First-principles data

AgIrS2 (space group #164)
functional: vdW-DF-cx
formation energy: -0.3 eV/atom

Rb2K2AuBr2Cl (space group P2/m), +1.2% biaxial strain in the (001) plane
functional: HSE
calculated band gap: 3.7 eV

Ga2Si2P3Br3, isolated sheet
functional: DFT-LDA
remark: doubtful
electron affinity: 4.1 eV

CB4Cl6O (space group #160)
functional: r2SCAN+rVV10
lattice constant a: 10.78 Å
lattice constant c: 7.395 Å
density: 1.902 g/cm³
mean distance to the nearest neighbour: 1.616 Å
experimental value: a = 11.15, c = 7.586 Å (292 K, diffraction)

Pd2Pb (space group #194)
functional: WC
density of states within about 0.2 eV of the Fermi level: 0.511 states/eV per atom

FeCo3B2 (space group #42)
functional: r²SCAN
density: 8.053 g/cm³
mean distance to the nearest neighbour: 2.115 Å
lattice constant a: 4.139 Å
lattice constant b: 7.204 Å
lattice constant c: 7.034 Å
mean distance from the Fe site to its 15 nearest neighbours: 2.468 Å

Cs2Rb2HgSb2 (space group #166)
functional: GGA-PBEsol
bulk modulus: 12 GPa

Co3GeSi (space group #63), biaxially strained by -2.4% in the (001) plane
functional: AM05
density of states within about 0.2 eV of the Fermi level: 0.597 states/eV per atom
spin polarisation near the Fermi level: -11.13 %
largest spin moment on one atom: 0.585 μB

Ni4Au2CuAgPb8 (space group C2/m), at 2 GPa
functional: MACE-MPA-0 (machine-learned potential)
volume: 22 Å³/atom

FeRuO4 (space group #44)
functional: CHGNet 0.3.0 (machine-learned potential)
remark: without LO-TO splitting
highest zone-center phonon: 571 cm-1

CaBi2O6 (space group #162), biaxially strained by -0.5% in the (10-10) plane
functional: r²SCAN
remark: doubtful
hole mass (harmonic mean over directions): 3.560 m_e

Nb2CSe2 (space group #166), initial space group R-3m
functional: r²SCAN
remark: doubtful: it includes the strain energy of another functional's geometry
energy relative to the P-3m1 structure: 1.77 meV/atom

MoZn5 (space group P-62m)
functional: MS-B86bl
density of states within about 0.2 eV of the Fermi level: 0.459 states/eV per atom

Pb7SnS6Se2 (space group #12)
functional: rSCAN
remark: doubtful: it includes the strain energy of another functional's geometry
formation energy: -0.6 eV/atom

ordered Mg0.5Zn0.5O (space group #122), biaxially strained by +1.5% in the (001) plane
functional: evGW@r2SCAN
calculated band gap: 5.0 eV
experimental value: Mg0.5Zn0.5O (alloy): band gap = 4.5 eV (film, metastable solid solution)

Mo2Zr2S5Te3 (space group #156)
functional: SOGGA
density of states within about 0.4 eV of the Fermi level: 0.419 states/eV per atom